[HSE06+D3(BJ)] rhombohedral Al₂NP (R3m), +0.8% (101̄0) biaxial strain: calculated lowest direct band-gap energy E_dir = 0.174 eV
[BEEF-vdW] CsMnBr3 (P63/mmc), +2% biaxial strain in the (0001) plane (remark: not the ground state): highest spin magnetic moment among all atomic sites = 4.460 μB, total energy per atom referenced to zero strain = 2.132 meV atom⁻¹, mean in-plane stress σ∥ (positive = tensile) = 0.514 GPa; vs measured: unstrained CsMnBr3 (CsNiCl3 type, P63/mmc): ordered moment 3.5 μB (for Mn, 4.5 K)
[DD-r2SCANH] orthorhombic CuNaSe (Cmme): calculated lowest direct band-gap energy E_dir = 3.796 eV, median optical transition energy = 6.607 eV
[RPA@r2SCAN] Hf3VN (Pm-3m): heat of formation = -0.63 eV per atom
[MACE-MPA-0 (machine-learned potential)] rhombohedral Sc₂NAs (R3̄m): minimum optical phonon frequency ω_min at the Γ point (imaginary modes negative) = 151.6 1/cm
[PBEsol+D3] tetragonal HgK₂SiTe₄ (I4̄2m) (remark: doubtful: it includes the strain energy of another functional's geometry): heat of formation = -0.52 eV per atom
[GW (G0W0 from r2SCAN)] hexagonal HfSSe (P6₃mc), +1.5% [11̄00] uniaxial strain, lateral dimensions fixed: calculated bandgap = 1.80 eV
[r²SCAN] monoclinic FeCaSrN₂ (C2/m), uniaxial [100] strain of -0.75%: effective mass of electrons = 1.11 m₀
[PET-OMAD-S+D3(BJ) (machine-learned potential)] monoclinic C₁₀H₈BrN₃O₂ (P2₁/m), +2% (001) biaxial strain: atomic volume = 10.7 Å^3/atom; vs measured: unstrained C10H8BrN3O2 (P21/m): volume 11.25 Å³/atom (295 K, diffraction)
[GGA-PBEsol] tetragonal SnGe₄SiN₈ (I4̄): calculated bandgap = 1.71 eV
[PBEsol+SOC] hexagonal CoNi₃ (P6₃/mmc): density of electronic states g(E) within roughly 0.2 eV on either side of the Fermi level = 1.522 states/eV per atom, highest spin magnetic moment among all atomic sites = 1.722 μB, largest orbital moment magnitude on any atom = 0.082 μB; vs measured: CoNi3 (alloy, Fm-3m): ordered moment 1.9 μB (for Co, neutron diffuse scattering)
[N12] triclinic AlZn₂NaSe₄ (P1): effective mass of electrons = 0.15 m₀
[vdW-DF-C09] monoclinic Ga₃Ir₂Mg₂ (C2/m): density of electronic states g(E) within roughly 0.2 eV on either side of the Fermi level = 0.372 states/eV per atom
[PET-MAD-S 1.6 (machine-learned potential)] hexagonal PdCuMg₄Ge₂ (P6̄m2), uniaxial [11̄00] strain of +2%: total energy per atom referenced to zero strain = 1.821 meV atom⁻¹, axial stress under uniaxial loading (tensile positive) = 1.641 GPa
[optB88-vdW] orthorhombic SnGaPt₂ (Fdd2) (remark: doubtful: it includes the strain energy of another functional's geometry): heat of formation = -0.46 eV per atom
[r²SCAN] tetragonal In₂Pt (I4/mcm): heat of formation = -0.48 eV per atom
[rev-vdW-DF2] rhombohedral gallium(II) sulfide (R3̄m), P = 1 GPa: hole effective mass (harmonic mean over directions) = 0.344 m₀
[DFT-LDA] cubic C₄H₁₂Br₄FeN (F4̄3m): highest spin magnetic moment among all atomic sites = 3.621 μB
[SevenNet-0 (machine-learned potential)] monoclinic In₂Cu₈Sb (C2/m) (remark: doubtful): heat of formation = 0.08 eV per atom
[HSE] tetragonal Zn₄Fe₃Ru (P4/mmm) (remark: doubtful: the cell isn't fully relaxed): heat of formation = 0.04 eV per atom
[GGA-PBEsol] tetragonal Ru₃Nb (I4/mmm), uniaxial [001] strain of -2.4%: atomic volume = 14.2 Å^3/atom
[HSE06+D3(BJ)] monoclinic GeSnS₂Se₂ (Cm), in the unit cell of TiSnS₂Se₂: calculated bandgap = 1.03 eV
[HSE06+D3(BJ)] trigonal W₂HfSe₈ (P3̄m1) (remark: doubtful: it includes the strain energy of another functional's geometry): heat of formation = -0.17 eV per atom
[GGA-PBEsol] tetragonal SnCo₂Pd₅ (I4/mmm): single-crystal elastic constant C13 = 163.1 GPa, single-crystal elastic constant C33 = 236.2 GPa, single-crystal elastic constant C44 = 87.43 GPa, highest spin magnetic moment among all atomic sites = 1.982 μB, VRH Poisson's ratio = 0.341, polycrystalline longitudinal elastic wave velocity vl = 5.010 km/s